MACE-MPA-0 (machine-learned potential) gives InGa5N4As2 [Cm] (-3% uniaxial strain along [010]) a cell volume per atom of 15.6 Å³/atom.
PET-OMat-S (machine-learned potential) predicts that a nanosheet of MoSeTe has an in-plane ⟨Y2D⟩ of 80.12 N/m.
As measured, PbSO4 (Pnma) has a highest zone-centre phonon of 1157 cm⁻¹ (Raman). DFT-PBEsol gives orthorhombic PbSO4 [#31] (remark: without LO-TO splitting) a highest optical phonon frequency at Γ of 1095 cm^-1.
DFT-r2SCAN predicts that monoclinic PdNiGeSi [#6] (uniaxial strain ε = -3% along [100]) has an a of 5.310 angstrom, a lattice constant b of 3.493 angstrom, a cell parameter along the c axis of 12.03 angstrom, a density ρ of 7.911 g/cm³, a mean NN distance of 2.359 angstrom and a distance from palladium to the closest atom in its first coordination shell of 2.376 angstrom.
DFT-PBEsol gives tetragonal FeRu [#129] an a of 2.697 angstrom, a cell parameter along the c axis of 13.32 angstrom, a density ρ of 10.76 g/cm³, a mean NN distance of 2.494 angstrom, a distance from iron to the closest atom in its first coordination shell of 2.400 angstrom and a distance from Fe to its farthest first-shell neighbor of 3.114 angstrom.
DFT-r2SCAN predicts that tetragonal HgBi3 [#139] (remark: doubtful) has an average DOS within approximately ±0.2 eV of the Fermi level of 0.489 states/eV per atom.
PET-OMat-S (machine-learned potential) predicts that Co6ZrNiGe5 [P-6m2] has a bulk modulus K of 171 GPa.
PET-OMat-S (machine-learned potential) gives monoclinic GeSn2N4 [#11] a cell volume per atom of 15.6 Å³/atom.
DFT-PBE gives rhombohedral MnOsPtGa [#160] a theoretical E_gap of 0.00 eV.
DFT-PBEsol gives rhombohedral ordered Sn0.25Ge0.125Si0.625 [#160] an a of 4.060 angstrom, a cell parameter along the c axis of 79.69 angstrom, a density ρ of 3.945 g/cm³, a mean NN distance of 2.423 angstrom, a distance from tin to the closest atom in its first coordination shell of 2.532 angstrom and a distance from Sn to its farthest first-shell neighbor of 2.644 angstrom.
DFT-PBEsol gives cubic ordered Ga0.75In0.25Sb [#215] a formation energy from the elements of -0.10 eV per atom.
Measurements on GaN (F-43m) find an electronic permittivity of 5.35 (zinc blende, single crystal, 300 K) and a refractive index of 2.3 (sphalerite, 298 K, average between LO phonon and gap (n infinity)). DFT-PBEsol predicts that zincblende GaN [#216] has an average electronic part of the relative permittivity of 5.965, a directionally averaged long-wavelength refractive index of 2.442 and a birefringence (ne − no) of 0.000.